Computed values

When a 2D sheet of ordered InSe$_{0.5}$S$_{0.5}$ (space group P-3m1) (1-layer slab) is calculated with r²SCAN (remark: doubtful), the ionization energy is 6.41 eV. When the (100) LiBiSeTe surface (space group Pmn2$_1$) (t$_{film}$ = 4.5 Å) is calculated with SCAN, the ionization energy is 5.04 eV. When In$_2$AlGaS$_6$ (space group R3) is calculated with r²SCAN, the V/N is 19.9 Å³/atom. We ran HSE06@PBE on the (010) GaAl$_3$PAs$_3$ surface (space group Cm) (t$_{film}$ = 6.0 Å) and found that its ionization energy is 5.77 eV. We ran PET-OMat-S (machine-learned potential) on Cs$_3$K$_9$Zn$_2$Se$_8$ (space group Cm) and found that its E$_{form}$ is -1.07 eV/atom. When the (010) ordered NbW$_{0.5}$Mo$_{0.5}$ surface (space group Cmmm) (t$_{film}$ = 9.1 Å) is calculated with LDA, the work function Φ is 4.80 eV. Measurements on La2O3 (P-3m1) find a band gap of 6.0 eV (indirect, approximate). We ran PBE on A-La$_2$O$_3$ and found that its calculated widest DOS gap near the Fermi level E$_F$ is 3.838 eV and its calculated gap between the highest occupied and lowest unoccupied levels is 3.838 eV. We ran PBE on TaRuN (space group P4/nmm) (remark: without LO-TO splitting) and found that its highest phonon wavenumber at q = 0 (without LO–TO splitting) is 552 cm^-1. When Ge substituting for As in LuAsO4 (space group I41/amd) (1 in 8) is calculated with r²SCAN, the ΔE$_{sub}$ is 1.54 eV. When a neutral N vacancy defect (VN) in Hf$_2$TiCN$_2$ (space group P-3m1) (24 atoms per supercell, pure elements as reference) is calculated with PET-OMat-S (machine-learned potential), the formation energy is 3.14 eV. We ran r²SCAN on PtNiAl2 (space group Pmn21) and found that its density of states N(E) averaged over approximately E$_F$ ± 0.2 eV is 0.331 states/eV per atom. Experiment gives SnO2 (P42/mnm) a band gap of 3.5 eV (n-type electrode). When the (0001) SnO$_2$ surface (space group P3$_2$21) (t$_{film}$ = 6.3 Å) is calculated with PBE, the calculated energy band gap is 1.45 eV. When the (001) surface of ZrS2 (space group P21/c) (6.2 Å film) is calculated with PET-OMat-S (machine-learned potential), the specific surface energy is 0.41 J m-2. When a neutral C vacancy defect (VC) in Zr$_2$RuC (space group P6$_3$/mmc) (calculated in a cell of 32 atoms) is calculated with r²SCAN, the density of states N(E) averaged over approximately E$_F$ ± 0.4 eV is 0.647 states/eV per atom. Experiment gives bulk TiO2 (anatase, I41/amd) a smallest direct gap of 3.5 eV. When the (001) TiO$_2$-II surface (t$_{film}$ = 4.9 Å) is calculated with HSE06, the calculated minimum direct energy gap is 4.034 eV. When a Sc-for-Th substitution (ScTh) in FeB-type ThSi (substituted fraction x = 1/16) is calculated with r2SCAN+SOC, the density of states N(E) averaged over approximately E$_F$ ± 0.4 eV is 0.648 states/eV per atom. When Cd4SSeTe2 (space group R3m) is calculated with PET-OMat-S (machine-learned potential), the Hill-averaged shear modulus G$_H$ is 14.47 GPa, the Young's modulus E in the Hill approximation is 38.74 GPa, the elastic modulus C$_{11}$ is 63.13 GPa, the elastic modulus C$_{12}$ is 29.77 GPa, the elastic modulus C$_{13}$ is 26.56 GPa and the elastic modulus C$_{33}$ is 69.00 GPa. When the (11-20) ordered GaTe$_{0.5}$Se$_{0.5}$ surface (space group R-3m) (t$_{film}$ = 4.0 Å) is calculated with PBEsol, the work function Φ is 4.91 eV. When the (001) Ir$_2$SbAsS$_2$ surface (space group P2$_1$) (t$_{film}$ = 5.9 Å) is calculated with PBE, the E$_{vac}$ − E$_{CBM}$ is 4.44 eV. We ran HSE06 on the (10-11) CaAl2Si2-type BaCd$_2$As$_2$ surface (t$_{film}$ = 7.1 Å) and found that its ionization energy is 4.04 eV. We ran PET-OMat-S+D3(BJ) (machine-learned potential) on the (11-20) surface of CdHgBe2S4 (space group P3m1) (9.3 Å film) and found that its specific surface energy is 0.23 J m-2. We ran WC on CoNi$_4$ (space group C2/m) and found that its density of states N(E) averaged over approximately E$_F$ ± 0.2 eV is 1.281 states/eV per atom, its spin polarization P close to the Fermi level is -75.42 % and its highest spin moment of any atom is 1.701 μ_B. We ran PBE on the (11-20) delta-WN surface (space group P-6m2) (t$_{film}$ = 8.6 Å) and found that its average distance from each atom to its closest neighbor is 2.140 Å, its distance between the top and bottom atomic planes of the slab is 7.052 Å and its minimum distance between any two atoms is 2.099 Å. When Na2BrCl (space group P4/mmm) is calculated with LDA (remark: doubtful: it includes the strain energy of another functional's geometry), the ΔH$_{mix}$ relative to NaCl (Fm-3m) and NaBr (Fm-3m) is 12.79 meV/atom. In experiments on Cs2SnI6 (Fm-3m), the ionisation energy is 5.94 eV (powder, 300 K, UPS). When the (111) Cs$_2$SnI$_6$ surface (space group Fm-3m) (t$_{film}$ = 13.9 Å) is calculated with r²SCAN, the ionization energy is 6.00 eV. We ran PBE+D3(BJ) on a 2D sheet of Zr$_2$SnPtS$_8$ (space group C2/m) (1-layer slab) (remark: doubtful) and found that its hole eff. mass (directional harmonic avg.) is 0.587 m_e. When the (11-20) Ga$_4$AlP$_2$As$_3$ surface (space group R3m) (t$_{film}$ = 5.9 Å) is calculated with PBEsol, the calculated energy band gap is 0.22 eV. We ran WC on FeAl2F9 (space group P-3m1) and found that its highest spin moment of any atom is 4.210 μ_B. We ran revTPSS on neutral antisite Pb on the S sublattice (PbS) in rock salt PbS (calculated in a cell of 54 atoms) (remark: doubtful: the moment doesn't fit the electron count, so bands are partly filled on this k-mesh) and found that its calculated gap between the highest occupied and lowest unoccupied levels is 0.000 eV. When the (11-20) surface of Pb2PF (space group R-3m) (8.3 Å film) is calculated with r²SCAN (remark: doubtful: it includes the strain energy of another functional's geometry), the specific surface energy is 0.38 J m-2. In the lab, Fe (Im-3m) shows a mean surface energy of 2.475 J/m² (extrapolated to 0 K, from the liquid's surface tension). When the (111) bcc Fe surface (t$_{film}$ = 4.1 Å) is calculated with PET-OMat-S (machine-learned potential), the specific surface energy is 2.74 J m-2. We ran PBE on a (100) film of Al2O3 (about 12 Å thick, with Ga for the outermost Al) and found that its E$_{vac}$ − E$_{CBM}$ is 3.58 eV.